[DFT-PBE] rock-salt zirconium mononitride [Fm-3m]: unit-cell parameter a = 4.584 angstrom, density = 7.257 g cm⁻³, mean distance to the closest neighbouring atom = 2.292 angstrom, separation of the closest pair of atoms = 2.292 angstrom; vs expt.: a = 4.567 Å (NaCl type), density 7.32 g/cm³ (theoretical density)
[DFT-PBE] CoPdAs [Pnma]: unit-cell parameter a = 6.515 angstrom, lattice constant b = 3.685 angstrom, c-axis lattice parameter = 6.925 angstrom, density = 9.600 g cm⁻³, mean distance to the closest neighbouring atom = 2.392 angstrom, separation of the closest pair of atoms = 2.307 angstrom
[DFT-PBE] CdMg2O4Zn [P4mm], Cu substitutional on Zn (Cu_{Zn}), on 1 of 4 sublattice sites: unit-cell parameter a = 3.107 angstrom, c-axis lattice parameter = 9.266 angstrom, ⟨d⟩ from the doped site to its 5 NNs = 2.174 angstrom, relative change in mean atomic volume = 1.347 %
[DFT-r2SCAN] SrPd5 [P6/mmm]: unit-cell parameter a = 5.420 angstrom, c-axis lattice parameter = 4.393 angstrom; vs expt.: a = 5.41, c = 4.42 Å (quoted from Pearson's handbooks)